Computed values

Si2H7N3O2 (space group P-1)
functional: r²SCAN+D3(BJ)
remark: doubtful
lattice constant c: 9.880 Å

WVO4 (space group I41md), +1.5% uniaxial strain along [100]
functional: r²SCAN
lattice constant c: 5.579 Å
density: 7.837 g/cm³
mean distance to the nearest neighbour: 1.938 Å
shortest distance from V to its first shell of neighbours: 1.877 Å
longest distance from V to its first shell of neighbours: 2.149 Å
mean transverse strain: -0.336 %

chalcopyrite cadmium silicon arsenide (space group I-42d), -2.25% biaxial strain in the (100) plane
functional: HSE06
lattice constant c: 10.70 Å
density: 5.159 g/cm³
mean distance to the nearest neighbour: 2.415 Å
shortest distance from Si to its first shell of neighbours: 2.339 Å
longest distance from Si to its first shell of neighbours: 2.350 Å
strain normal to the (100) plane: 2.196 %
experiment: unstrained CdSiAs2 (chalcopyrite, I-42d): a = 5.884, c = 10.882 Å (298 K), density = 5.12 g/cm³ (X-ray density, X-ray diffraction)

Pu2Rh2In (space group P4/mbm), +2.4% uniaxial strain along [100]
functional: PBEsol
lattice constant c: 3.632 Å
density: 13.26 g/cm³
mean distance to the nearest neighbour: 2.782 Å
shortest distance from Pu to its first shell of neighbours: 2.759 Å
longest distance from Pu to its first shell of neighbours: 2.958 Å
mean transverse strain: -0.927 %

CrVO4-type indium vanadate, at 10 GPa
functional: HSE06
lattice constant c: 6.454 Å
density: 5.205 g/cm³
mean distance to the nearest neighbour: 1.752 Å
shortest distance from In to its first shell of neighbours: 2.107 Å
longest distance from In to its first shell of neighbours: 2.126 Å
change in volume: -10.32 %
experiment: InVO4 (phase not stated) at ambient pressure: density = 4.61 g/cm³ (crystalline phase); InVO4 (Cmcm): a = 5.765, b = 8.542, c = 6.592 Å (diffraction, on the paper's own axes)

moncheite (platinum ditelluride), -1% biaxial strain in the (0001) plane
functional: r²SCAN
remark: doubtful
lattice constant c: 5.636 Å
density: 9.544 g/cm³
strain normal to the (0001) plane: 2.860 %
experiment: unstrained PtTe2 (CdI2 type, P-3m1): a = 4.02, c = 5.22 Å; unstrained PtTe2 (moncheite, P-3m1): density = 10.16 g/cm³

SnSe2 (space group R-3m), +3% uniaxial strain along [11-20]
functional: HSE06+D3
lattice constant c: 19.28 Å
density: 5.557 g/cm³
mean distance to the nearest neighbour: 2.676 Å
shortest distance from Se to its first shell of neighbours: 2.676 Å
longest distance from Se to its first shell of neighbours: 2.727 Å
mean transverse strain: -0.802 %
experiment: unstrained SnSe2 (trigonal, P-3m1): density = 6.01 g/cm³

calcium hexafluorosilicate (CaSiF6) (space group R-3), +2% uniaxial strain along [0001]
functional: HSE06
lattice constant c: 13.96 Å
mean distance to the nearest neighbour: 1.765 Å
shortest distance from F to its first shell of neighbours: 1.694 Å
longest distance from F to its first shell of neighbours: 1.694 Å
experiment: unstrained CaSiF6 (R-3): a = 5.35, c = 13.583 Å (laboratory powder X-ray diffraction)

K4Co7O16 (space group P21)
functional: r²SCAN
remark: doubtful: a label or description may not fit the structure that was computed
lattice constant c: 9.210 Å

SrAg2SeTe (space group P3m1), +1.5% biaxial strain in the (10-10) plane
functional: HSE06
lattice constant c: 7.600 Å
density: 6.099 g/cm³
mean distance to the nearest neighbour: 2.882 Å
shortest distance from Te to its first shell of neighbours: 2.861 Å
longest distance from Te to its first shell of neighbours: 2.872 Å
strain normal to the (10-10) plane: -1.259 %

BeMg3S2Se2 (space group R3m), -0.75% biaxial strain in the (10-10) plane
functional: HSE06
lattice constant c: 39.20 Å
density: 2.864 g/cm³
mean distance to the nearest neighbour: 2.365 Å
shortest distance from Mg to its first shell of neighbours: 2.422 Å
longest distance from Mg to its first shell of neighbours: 2.536 Å
strain normal to the (10-10) plane: 0.917 %

Ag3CuSe2 (space group R32), -0.5% biaxial strain in the (11-20) plane
functional: r²SCAN
lattice constant c: 8.301 Å
density: 7.131 g/cm³
mean distance to the nearest neighbour: 2.510 Å
shortest distance from Se to its first shell of neighbours: 2.296 Å
longest distance from Se to its first shell of neighbours: 2.296 Å
strain normal to the (11-20) plane: 0.703 %
experiment: unstrained Ag1.5Cu0.5Se (alloy, fcc, Fm-3m): density = 7.9 g/cm³ (573 K, X-ray diffraction)

Chevrel-phase Mo3Te4, -1.6% biaxial strain in the (11-20) plane
functional: r²SCAN
lattice constant c: 11.71 Å
density: 7.280 g/cm³
mean distance to the nearest neighbour: 2.709 Å
shortest distance from Te to its first shell of neighbours: 2.729 Å
longest distance from Te to its first shell of neighbours: 2.904 Å
strain normal to the (11-20) plane: 1.600 %
experiment: unstrained Mo3Te4 (trigonal Chevrel phase, R-3): a = 10.179, c = 11.674 Å (hexagonal setting, diffraction)

MnIn2SnO6 (space group R3), -1.5% biaxial strain in the (10-10) plane
functional: r²SCAN
lattice constant c: 14.27 Å
density: 6.784 g/cm³
mean distance to the nearest neighbour: 2.077 Å
shortest distance from Mn to its first shell of neighbours: 2.083 Å
longest distance from Mn to its first shell of neighbours: 2.345 Å
strain normal to the (10-10) plane: 1.437 %

Sc6Ru4FeCo (space group P4/mmm), +2% uniaxial strain along [100]
functional: PBEsol
lattice constant c: 18.74 Å
density: 6.949 g/cm³
mean distance to the nearest neighbour: 2.721 Å
shortest distance from Ru to its first shell of neighbours: 2.707 Å
longest distance from Ru to its first shell of neighbours: 3.214 Å
mean transverse strain: -0.542 %

Ba2IrRuIn4 (space group Amm2)
functional: r²SCAN
remark: doubtful
lattice constant c: 11.76 Å

ordered Zr0.5Ti0.5Ir2Cu (space group P4/mmm), -2% biaxial strain in the (100) plane
functional: r²SCAN
lattice constant c: 14.36 Å
density: 15.18 g/cm³
mean distance to the nearest neighbour: 2.628 Å
shortest distance from Zr to its first shell of neighbours: 2.691 Å
longest distance from Zr to its first shell of neighbours: 2.810 Å
strain normal to the (100) plane: 2.204 %

V3Mn4Si (space group R-3m), +2% uniaxial strain along [1-100]
functional: PBEsol
lattice constant c: 19.50 Å
density: 7.350 g/cm³
mean distance to the nearest neighbour: 2.416 Å
shortest distance from V to its first shell of neighbours: 2.399 Å
longest distance from V to its first shell of neighbours: 2.880 Å
mean transverse strain: -0.579 %

Pt5Pd2Zn (space group I4/mmm), +1.2% biaxial strain in the (100) plane
functional: r²SCAN
lattice constant c: 15.92 Å
density: 17.27 g/cm³
mean distance to the nearest neighbour: 2.736 Å
shortest distance from Pt to its first shell of neighbours: 2.725 Å
longest distance from Pt to its first shell of neighbours: 2.871 Å
strain normal to the (100) plane: -1.633 %

MoPt4S6Se4 (space group P3m1)
functional: r²SCAN+rVV10
remark: doubtful: two programs disagree under rev-vdW-DF2
lattice constant c: 27.23 Å

zinc aluminum selenide (ZnAl2Se4) (space group R-3m)
functional: r²SCAN+D3(BJ)
remark: doubtful: two programs disagree under rev-vdW-DF2
lattice constant c: 38.34 Å

nitrogen (N) (space group P42/mnm), at 4 GPa
functional: HSE06+D3
lattice constant c: 4.746 Å
density: 1.568 g/cm³
mean distance to the nearest neighbour: 1.100 Å
experiment: N2 (solid) at ambient pressure: density = 1.026 g/cm³ (solid nitrogen, cryogenic)

Nb2AlN (space group P63/mmc), +2.4% biaxial strain in the (10-10) plane
functional: r²SCAN
lattice constant c: 14.79 Å
density: 6.572 g/cm³
mean distance to the nearest neighbour: 2.371 Å
shortest distance from N to its first shell of neighbours: 2.199 Å
longest distance from N to its first shell of neighbours: 2.220 Å
strain normal to the (10-10) plane: -1.999 %

CuInSn6 (space group R-3), -2.4% uniaxial strain along [1-100]
functional: r²SCAN
lattice constant c: 15.17 Å
density: 7.025 g/cm³
mean distance to the nearest neighbour: 2.715 Å
shortest distance from Cu to its first shell of neighbours: 2.610 Å
longest distance from Cu to its first shell of neighbours: 2.835 Å
mean transverse strain: 2.249 %